GFN1-xTB (tight binding) predicts that rhombohedral B5P2As2Sb (space group R3m) has a hole mass (harmonic mean over directions) of 0.239 m_e, a shear modulus (Hill average) of 118.3 GPa, a Young's modulus (Hill average) of 281.5 GPa, an elastic constant C11 of 325.2 GPa and an elastic constant C12 of 70.25 GPa.
LDA (VWN)+SOC gives tetragonal MoTa2Hf (space group P4/mmm) a density of states within about 0.2 eV of the Fermi level of 1.224 states/eV per atom and a mean Fermi velocity of 4.058 10⁵ m/s.
r2SCAN+rVV10 predicts that trigonal Ga2Ni2MgLa (space group P-3m1) (under an applied pressure of 9 GPa) has a density of states within about 0.2 eV of the Fermi level of 0.527 states/eV per atom.
DFT-r2SCAN gives KLiSeO4 (space group F-43m) an energy of formation of -1.53 eV/atom.
DFT-r2SCAN gives orthorhombic Sn2Ni3Cu3 (space group Fmmm) ((100) biaxial strain, ε = -3%) a lattice constant a of 7.584 Å, a lattice constant b of 7.268 Å, a lattice constant c of 7.477 Å, a density of 9.736 g/cm³, a mean distance to the nearest neighbour of 2.607 Å and a shortest distance from Cu to its first shell of neighbours of 2.607 Å.
rVV10 predicts that trigonal PbHfSe3Te (space group P3m1) ((0001) biaxial strain, ε = +1.6%) (remark: without LO-TO splitting) has a top optical phonon of 175 cm-1.
PET-OMAD-S (machine-learned potential) predicts that tetragonal W2ZrTa3 (space group P4/mmm) (under uniaxial strain of +3% in the [001] direction) has an energy relative to the unstrained cell of 7.907 meV/atom and a uniaxial stress, positive in tension of 4.813 GPa.
HISS gives fcc iridium (space group Fm-3m) (under uniaxial strain of +1.6% in the [110] direction) a calculated band gap of 0.00 eV. Experiment gives unstrained Ir (fcc, Fm-3m) a band gap of 0 eV (a metal, no gap).
PET-OMat-S (machine-learned potential) predicts that tetragonal Ga4NPSbAs (space group I-4) has an elastic constant C44 of 63.20 GPa, a Poisson's ratio (Hill average) of 0.238, a Vickers hardness (empirical estimate) of 7.167 GPa, a longitudinal speed of sound in a polycrystal of 5.116 km/s, a transverse speed of sound in a polycrystal of 2.999 km/s and an elastic Debye temperature of 361.8 K.
DFT-HSE06 gives tetragonal In2CuPdAu2 (space group P-4m2) a volume of 20.3 Å³/atom.
PET-MAD-S 1.6 (machine-learned potential) gives monoclinic Al2Na2STeSe2 (space group C2) a lowest optical phonon at the zone centre (negative if imaginary) of 54.85 cm⁻¹.
r2SCAN+D3(BJ) gives orthorhombic Sb2Se3 (space group Pnma) a lattice constant a of 12.02 Å, a lattice constant b of 3.987 Å, a lattice constant c of 11.56 Å, a density of 5.758 g/cm³, a mean distance to the nearest neighbour of 2.641 Å and a mean distance from Sb to its 3 nearest neighbours of 2.702 Å. Measurements on it find a = 11.781, b = 3.977, c = 11.631 Å (powder X-ray diffraction, on the paper's own axes) and a density of 5.8 g/cm³ (orthorhombic).
GAM predicts that tetragonal Ga2Ru (space group P4/mmm) has a volume of 17.6 Å³/atom.
DFT-r2SCAN gives rhombohedral WY6O12 (space group R-3) ((11-20) biaxial strain, ε = +3%) a calculated smallest direct gap of 3.621 eV.
DFT-PBEsol gives orthorhombic AlRhMo2 (space group Pmmm) a Poisson's ratio (Hill average) of 0.374, a longitudinal speed of sound in a polycrystal of 5.952 km/s, a transverse speed of sound in a polycrystal of 2.666 km/s and an elastic Debye temperature of 367.2 K.
optB86b-vdW gives tetragonal CuPb2O4 (space group I4/mmm) a volume of 13.0 Å³/atom.
DFT-r2SCAN predicts that monoclinic Al4GaInN3P3 (space group Cm) (under uniaxial strain of +3% in the [100] direction) has a longest distance from In to its first shell of neighbours of 2.520 Å and a mean transverse strain of -0.775 %.
DFT-HSE06 gives tetragonal InZn2AgO4 (space group I-42m) a calculated smallest direct gap of 1.203 eV and a hole mass (harmonic mean over directions) of 0.700 m_e.
DFT-PBEsol predicts that rhombohedral Al2Co6Zr3Y (space group R3m) has a volume of 14.3 Å³/atom.
PET-OMat-S (machine-learned potential) predicts that Ti3FeAl4 (space group P4/mmm) has an energy of formation of -0.39 eV/atom.
DFT (LDA) gives Y5Zn (space group P4/mmm) an energy of formation of -0.11 eV/atom.
BEEF-vdW gives BaFeO3 (space group Pm-3m) (-2.25% biaxial strain in the (001) plane) a net moment of 0.71 μB/atom. In experiments on unstrained BaFeO3 (cubic perovskite, Pm-3m), the saturation moment per atom is 0.7 μB (powder, in a saturating field, magnetisation).
MACE-MPA-0 (machine-learned potential) predicts that hexagonal AuLaSb (space group P63mc) has a bulk modulus of 51 GPa.
DFT-HSE06 gives V2B3 (space group Cmcm) (-1% biaxial strain in the (001) plane) a density of states within about 0.2 eV of the Fermi level of 0.287 states/eV per atom, an energy relative to the unstrained cell of 3.831 meV/atom and a mean in-plane stress, positive in tension of -7.754 GPa.